Calculated properties

Q: What does HSE06 hybrid DFT give for PuIn (space group No. 123)?
A: The density of electronic states g(E) within roughly 0.2 eV on either side of the Fermi level is 0.584 states/eV per atom, the spin polarisation near the Fermi level is 48.87 % and the highest spin moment of any atom is 5.246 Bohr magnetons.

Task: estimate the HISS result for InGaPAs(010) (space group No. 25) (film 6.1 angstroms in thickness).
Answer: ionization energy 5.5 eV

Task: estimate the HSE12 result for a sheet of Hf3S2SeTe3 (remark: doubtful).
Answer: electron affinity (EA) 4.5 eV

Q: What does TM give for NaBH$_3$ (space group No. 2) (remark: doubtful: it includes the strain energy of another functional's geometry)?
A: The E$_f$ is -0.3 eV/atom.

Q: What does DFT (PBEsol) give for CoNiCu2 (space group P-6m2) (remark: without LO-TO splitting)?
A: The highest phonon wavenumber at q = 0 (without LO–TO splitting) is 286 cm^-1.

Q: What does r2SCAN+D3(BJ) give for Ta$_2$NbMoSe$_8$ (space group No. 187)?
A: The density of electronic states g(E) within roughly 0.4 eV on either side of the Fermi level is 0.516 states/eV per atom.

Q: What does r2SCAN meta-GGA give for In substituting for Al (next to 2 P and 2 Sb) in Ga6Al2P7Sb (space group P1) (1 in 4)?
A: The ΔE$_{sub}$ is 0.8 eV.

Task: estimate the HSE06 hybrid DFT result for VWSn(101) (space group No. 139) (film 6.2 angstroms in thickness).
Answer: density of electronic states g(E) within roughly 0.2 eV on either side of the Fermi level 0.614 states/eV per atom

Q: What does HSEsol give for a sheet of Th2S2SeH2 (space group R-3m) (2 layers)?
A: The electron affinity (EA) is 4.3 eV.

Q: What does MACE-MPA-0 (machine-learned potential) give for Pd$_3$CuZn (space group No. 63)?
A: The cell volume per atom is 14 A^3/atom.

Q: What does DFT (PBEsol) give for Cu$_\text{Si}^{×}$ (site 1 of 2) in Cu$_2$Si (space group No. 189) (27-atom supercell)?
A: The density of electronic states g(E) within roughly 0.4 eV on either side of the Fermi level is 0.269 states/eV per atom.

Q: What does HSE06 hybrid DFT give for ErCo2Ge2 (space group I4/mmm, No. 139)?
A: The magnetic moment is 0.6 Bohr magnetons per atom.
When it is measured, the saturation moment per atom is 1.6 μB (in a saturating field, in the basal plane, 1.85 K, SQUID magnetisation isotherm).

Task: estimate the mTASK result for chalcopyrite ZnSnAs$_2$.
Answer: computed largest E$_g$ near the Fermi energy 0.821 eV and computed energy gap between occupied and unoccupied states 0.821 eV
As measured, it has a band gap of 0.75 eV.

Task: estimate the DFT (PBEsol) result for Na substituting for Zr (7-fold site) in Zr5InPb3 (space group P63/mcm) (1 in 20).
Answer: ΔE$_{sub}$ 1.4 eV

Q: What does DFT-LDA give for Pu$_2$Pt(001) (space group No. 62) (film 9.2 angstroms in thickness)?
A: The magnetic moment is 3.8 Bohr magnetons per atom.

Q: What does DFT (PBEsol) give for TaMo7W (space group Imm2)?
A: The E$_f$ is -0.1 eV/atom.